{"compound": "C11H10N2", "space_group": "P-1", "method": "r2SCAN+rVV10", "hole effective mass mh* at 16° from the b* axis [m_0]": 1.6, "valence-band hole effective mass at an angle of 8° to a [m_0]": 12}
{"compound": "Ag2GeTe2S", "space_group": "Cmc2_1", "method": "GW (G0W0@HSE06)", "quasiparticle renormalization factor Z at the VBM": 0.77, "quasiparticle renormalization factor Z at the CBM": 0.78}
{"compound": "C5H4INO", "space_group": "Pna2_1", "method": "r2SCAN+rVV10", "hole effective mass along the c axis [m_0]": 4.4, "hole mass along the a-axis [m_0]": 20}
{"compound": "ScPtGaAl", "space_group": "Cmc2_1", "method": "r2SCAN", "average atomic basin volume of scandium from Bader analysis [Å3]": 11.5, "average atomic basin volume of platinum from Bader analysis [Å3]": 29.5, "average atomic basin volume of gallium from Bader analysis [Å3]": 18.2, "average atomic basin volume of aluminum from Bader analysis [Å3]": 8.9}
{"compound": "RbK2BiSe3", "space_group": "P213", "method": "r2SCAN+rVV10", "elastic stiffness constant C11 [GPa]": 33.6, "elastic stiffness constant C12 [GPa]": 8.4, "elastic stiffness constant C44 [GPa]": 7.9}
{"compound": "AgV2AsO8", "space_group": "P-3m1", "method": "r2SCAN shifted to the HSE06 gap", "n(0)": 2.01, "ε∞": 4.05, "n(589 nm)": 2.07, "long-wavelength refractive-index anisotropy": 0.099, "optical anisotropy Δn (589 nm)": 0.098, "νd": 22}
{"compound": "KMn(SeO4)2", "space_group": "P-1", "method": "r2SCAN", "elastic stiffness constant C11 [GPa]": 87.7, "elastic stiffness constant C12 [GPa]": 29.2, "elastic stiffness constant C13 [GPa]": 15.4, "elastic stiffness constant C22 [GPa]": 87.4, "elastic stiffness constant C23 [GPa]": 19.7, "elastic stiffness constant C33 [GPa]": 41.7}
{"compound": "Sc2Au2SnSi", "space_group": "Pm", "method": "r2SCAN", "cell volume per atom [Å3/atom]": 21.0}
{"compound": "SrMg2Ag2Sn2", "space_group": "R-3m", "method": "r2SCAN", "imaginary dielectric function ε2 (interband only) at 0.5 eV": 5.0, "imaginary dielectric function ε2 (interband only) at 0.75 eV": 2.8, "imaginary dielectric function ε2 (interband only) at 1 eV": 5.7, "imaginary dielectric function ε2 (interband only) at 1.25 eV": 8.2, "imaginary dielectric function ε2 (interband only) at 1.5 eV": 14, "imaginary dielectric function ε2 (interband only) at 2 eV": 20}
{"compound": "Zr2Co2Si", "space_group": "C2/c", "method": "r2SCAN", "average atomic basin volume of zirconium from Bader analysis [Å3]": 14.2, "average atomic basin volume of cobalt from Bader analysis [Å3]": 15.7, "average atomic basin volume of silicon from Bader analysis [Å3]": 16.5}
{"compound": "Ni2Fe3P6TeO24", "space_group": "R3", "method": "r2SCAN+U", "distance to the convex hull [meV/atom]": 48, "calculated density [g/cm³]": 3.74, "formation energy with SOC [eV per atom]": -2.032}
{"compound": "Sc6C2S", "space_group": "P-31m", "method": "r2SCAN", "remark": "metallic, and in good metals electrons carry most of the heat", "bulk/shear modulus ratio": 2.23, "vl [km s⁻¹]": 6.32, "transverse wave speed cT [km s⁻¹]": 3.35, "mean acoustic wave velocity [km s⁻¹]": 3.74, "Debye temperature (ΘD) [K]": 418, "κ_min [W/(m·K)]": 1.0}
{"compound": "CrN", "space_group": "Immm", "method": "r2SCAN", "pressure derivative of the band gap [meV/GPa]": -4.6, "theoretical volume deformation potential of the band gap aV [eV]": 1.23, "theoretical V(∂Eg^dir/∂V) [eV]": 0.76, "logarithmic derivative of the magnetic moment with respect to volume": 0.50, "inverse volume compressibility [GPa]": 266, "measured": "CrN (Pnma): bulk modulus 262 GPa (powder, 295 K, synchrotron XRD in a diamond-anvil cell)"}
{"compound": "La8Ag2Al", "space_group": "C2/m", "method": "r2SCAN", "imaginary dielectric function ε2 (interband only) at 3 eV": 8.8, "imaginary dielectric function ε2 (interband only) at 5 eV": 3.6}
{"compound": "Ca5BiP2", "space_group": "I4/mcm", "method": "r2SCAN+rVV10", "bulk modulus B0 [GPa]": 44}
{"compound": "Cu4AuAl", "space_group": "C2/m", "method": "r2SCAN", "imaginary dielectric function ε2 (interband only) at 0.5 eV": 70, "imaginary dielectric function ε2 (interband only) at 0.75 eV": 39, "imaginary dielectric function ε2 (interband only) at 1 eV": 15, "imaginary dielectric function ε2 (interband only) at 1.25 eV": 9.1, "imaginary dielectric function ε2 (interband only) at 1.5 eV": 5.4, "imaginary dielectric function ε2 (interband only) at 2 eV": 3.7}
{"compound": "Zr2IrGe", "space_group": "P2_1/m", "method": "r2SCAN", "cell volume per atom [Å3/atom]": 19.2}
{"compound": "ZnCrVO4", "space_group": "Imma", "method": "r2SCAN+U shifted to the HSE06 gap", "direct absorption onset at α = 1 μm⁻¹ [eV]": 2.93, "theoretical absorption onset energy minus bandgap [eV]": 0.37, "direct absorption onset at α = 10 μm⁻¹ [eV]": 2.97, "589 nm absorption coefficient due to k-conserving transitions [per μm]": 0.00, "maximum theoretical PV efficiency for a 0.5-micrometer-thick absorber (direct absorption only) [%]": 4.3}
{"compound": "BaAu4Ge12", "space_group": "Im-3", "method": "r2SCAN", "real part ε1 of the complex permittivity for 633 nm light": 1.2, "imaginary part of the relative permittivity at 633 nm": 36}
{"compound": "SrAu2Ga2Sn", "space_group": "P-3m1", "method": "r2SCAN", "Au 5d electron count per atom (filled states)": 9.6, "band center ε_5d − EF of occupied Au states [eV]": -5.01, "Ga 4s electron count per atom (filled states)": 1.5, "band center ε_4s − EF of occupied Ga states [eV]": -6.13, "Ga 4p electron count per atom (filled states)": 2.3, "band center ε_4p − EF of occupied Ga states [eV]": -3.16}
{"compound": "Tl2GeTe3O12", "space_group": "R-3m", "method": "r2SCAN shifted to the HSE06 gap", "direct absorption onset at α = 1 μm⁻¹ [eV]": 3.77, "theoretical absorption onset energy minus bandgap [eV]": 1.08, "direct absorption onset at α = 10 μm⁻¹ [eV]": 4.44, "589 nm absorption coefficient due to k-conserving transitions [per μm]": 0.00, "maximum theoretical PV efficiency for a 0.5-micrometer-thick absorber (direct absorption only) [%]": 0.4}
{"compound": "Mg2NiAg", "space_group": "P4/mmm", "method": "r2SCAN", "reflectivity at 450 nm [%]": 74, "reflectivity at 550 nm [%]": 65, "reflectivity at 633 nm [%]": 57, "reflectivity at 650 nm [%]": 56}
{"compound": "Tl2Ag2F7", "space_group": "Cmmm", "method": "r2SCAN", "dip position in the reflection spectrum [nm]": 420, "R_min at the reflectivity dip [%]": 4}
{"compound": "BaPdZn2", "space_group": "Cmcm", "method": "r2SCAN", "plasma energy [eV]": 4.19, "square root of the mean-square Fermi velocity [×10⁵ m/s]": 5.79, "ρ·λ [×10⁻¹⁶ Ω m²]": 17.7, "ωp,min [eV]": 2.84, "max. plasma freq. [eV]": 4.98, "electrical resistivity times electron mean free path (ρ·λ) for transport along the best axis [×10⁻¹⁶ Ω m²]": 12.5}